Compound; Symmetry; Case; Theory; Remark; Result; expt.
orthorhombic Pt₂Ni₃TiAl₆; Amm2; -; r2SCAN; -; "density 7.995 g/cm³; mean distance to the nearest neighbour 2.523 Å; lattice constant a 2.844 Å; lattice constant b 6.600 Å; lattice constant c 17.18 Å; mean distance from the Ti site to its 14 nearest neighbours 2.838 Å"; -
Cd5Se2Te3; Immm; -; PET-OMat-S (machine-learned potential); -; formation energy -0.35 eV per atom; -
monoclinic Bi₂SnGeSb₂Te₈; Pm; -; r2SCAN+rVV10; -; formation energy -0.18 eV per atom; -
monoclinic Ca₂GeS₄; P2₁/m; -; MACE-MPA-0 (machine-learned potential); without LO-TO splitting; highest zone-center phonon frequency 400 cm⁻¹; -
triclinic C₂₂H₁₂N₂O₂S; P1̄; at 1 GPa; HSE06+D3(BJ); doubtful; mean electron effective mass 4.19 electron masses; -
Ba4Co4SiGe3; I4mm; +1% biaxial strain in the (001) plane; N12; -; volume 25.8 Å³ per atom; -
monoclinic Sc₂GeO₅; C2/c; +2% uniaxial strain along [010]; SG4; -; "energy relative to the unstrained cell 2.587 meV/atom; uniaxial stress, positive in tension 3.464 GPa"; -
thortveitite-type Mn₂V₂O₇; -; -2.4% biaxial strain in the (001) plane; GAM; -; lowest optical phonon at the zone centre (negative if imaginary) 56.65 cm⁻¹; -
L12 Ni₃Al; -; -; PBEsol; -; "elastic constant C12 168.9 GPa; elastic constant C44 143.9 GPa; largest spin moment on one atom 0.239 μB; Poisson's ratio (Hill average) 0.299; longitudinal speed of sound in a polycrystal 6.500 km/s; transverse speed of sound in a polycrystal 3.482 km/s"; C12 148.6 GPa (cubic, single crystal), C44 125.1 GPa (single crystal, 300 K), ordered moment 0.075 μB (cubic Cu3Au type (L1_2), for Ni, magnetisation), Poisson's ratio 0.305 (polycrystal, 298 K)
Ir2Pt2Ni3Al7; P4/mmm; -; r2SCAN; -; formation energy -0.86 eV per atom; -
trigonal MoPb₂S₄Se₂; P3̄m1; -; vdW-DF-cx; doubtful; density of states within about 0.2 eV of the Fermi level 0.534 states/eV per atom; -
trigonal InSeI; P3m1; on the lattice of InSeBr; WC; -; hole mass (harmonic mean over directions) 0.649 m_e; -
tetragonal Hf₃Ti₃Ni₄Zn₂; I4/mmm; I4/mmm order with 78% unlike pairs; PET-OMat-S (machine-learned potential); -; formation energy -0.30 eV per atom; -
trigonal Mn₃Fe₂Pd; P3m1; -; r2SCAN; not the ground state; formation energy 0.08 eV per atom; -
tetragonal Ba₂CoO₂Cl₂; I4/mmm; -; rev-vdW-DF2; -; volume 19.6 Å³ per atom; -
tetragonal Fe₄IrIn₅; P4/mmm; -; SevenNet-l3i5 (machine-learned potential); "doubtful: it relaxed to a cell whose proportions differ from the given one's by over 8%; without LO-TO splitting"; highest zone-center phonon frequency 211 cm⁻¹; -
monoclinic Au₂HgSiS₃Se; Cm; on the lattice of Ag2HgSiS3Se; PBEsol; -; elastic Debye temperature 136.7 K; -
chalcopyrite ZnGeAs₂; -; at 0.5 GPa; PBEsol; -; "lattice constant a 5.647 Å; lattice constant c 11.17 Å; density 5.366 g/cm³; mean distance to the nearest neighbour 2.434 Å; mean distance from the Zn site to its 4 nearest neighbours 2.432 Å"; "ZnGeAs2 (I-42d) at ambient pressure: density 5.26 g/cm³ (298 K, pycnometry); ZnGeAs2 (chalcopyrite, I-42d) at ambient pressure: a = 5.672, c = 11.153 Å (298 K)"
YCoNiAs2; P4/nmm; -; r2SCAN; -; formation energy -0.82 eV per atom; -
orthorhombic GaAl₅SbAs₅; Pmm2; +3% shear strain between [100] and [010]; r2SCAN; -; "hole mass (harmonic mean over directions) 0.271 m_e; energy relative to the unstrained cell 2.019 meV/atom; shear stress 0.904 GPa"; -
orthorhombic HfZr₃Mo₂Si₄; Immm; -; PET-OMat-S (machine-learned potential); -; "transverse speed of sound in a polycrystal 3.840 km/s; elastic Debye temperature 491.4 K"; -
monoclinic SrTaCl₇; P2₁/m; -; r2SCAN; -; "density 3.744 g/cm³; mean distance to the nearest neighbour 2.494 Å; lattice constant a 6.076 Å; lattice constant b 9.467 Å; lattice constant c 8.014 Å; β of the conventional cell 96.12 °"; -
B2 TiRu; Pm3̄m; -; r2SCAN-L; -; "density of states within about 0.2 eV of the Fermi level 0.259 states/eV per atom; mean Fermi velocity 6.538 10⁵ m/s"; -
monoclinic Ca₄H₆BrCl; C2/m; -; PBEsol; doubtful; mean electron effective mass 0.57 electron masses; -
tetragonal NbIr₂Al₅; I4/mmm; on the lattice of NbNi2Al5; r2SCAN; -; theoretical band gap 0.00 eV; -
monoclinic Si₂BGe; C2/m; -; BLYP; -; mean Fermi velocity 8.210 10⁵ m/s; -
tetragonal FeCo₃; P4/mmm; -; PBEsol; not the ground state; volume 10.3 Å³ per atom; -
monoclinic PS₃F; Pc; +3.6% biaxial strain in the (100) plane; r2SCAN+D3(BJ); -; theoretical band gap 2.37 eV; -
orthorhombic Ba₂ZnMg; Imm2; -; HSE06; -; formation energy -0.06 eV per atom; -
tetragonal Ti₂RuNi₂Al₅; P4/mmm; -; r2SCAN+rVV10; -; volume 13.8 Å³ per atom; -
tetragonal Lu₆Cu₂ZnAg₃; I4mm; -; PBEsol; -; bulk modulus 84 GPa; -
Y2AuMg; Fm-3m; on the lattice of Y2AuZn; r2SCAN; -; "elastic constant C44 48.29 GPa; Poisson's ratio (Hill average) 0.332; longitudinal speed of sound in a polycrystal 4.300 km/s; transverse speed of sound in a polycrystal 2.158 km/s; elastic Debye temperature 253.8 K"; -